Computed values

crystal; symmetry; expt.; functional; result
Si2(CN2)N2; Aea2, #41; -; DFT-r2SCAN; heat of formation -0.77 eV atom⁻¹
MnNi3CuZn; C2, #5; -; DFT-r2SCAN; average volume per atom 11.6 Å3/atom
Zr2CAs; P63/mmc, #194; -; DFT-r2SCAN; heat of formation -1.14 eV atom⁻¹
Sc2(CN2)3; C2/m, #12; -; DFT-r2SCAN; magnetic moment per atom 0.00 μ_B/atom
CsNiCl3; Pm-3m; -; DFT-PBE; magnetic moment per atom 0.00 μ_B/atom
Mg2BeP2; P21/c, #14; -; HSEsol; heat of formation -0.60 eV atom⁻¹
Co2Mn2O5(OH)3; P1, #1; -; r2SCAN+rVV10; computed E_gap 0.30 eV
Sm2Zn17; R-3m; -; DFT-PBE; "rigidity modulus 51.7 GPa; E-modulus 128 GPa"
EuPtIn4; Cmcm, #63; -; DFT-r2SCAN; heat of formation -0.64 eV atom⁻¹
AuIn2; P63/mmc; -; DFT-PBE; magnetic moment per atom 0.00 μ_B/atom
BaAu2F8; I422, #97; BaAu2F8 (I-4): volume 16.55 Å³/atom (diffraction); DFT-r2SCAN; average volume per atom 18.4 Å3/atom
Zn2GaSbN4; Pmn21, #31; -; GLLB-SC; computed E_g (GLLB-SC) 1.49 eV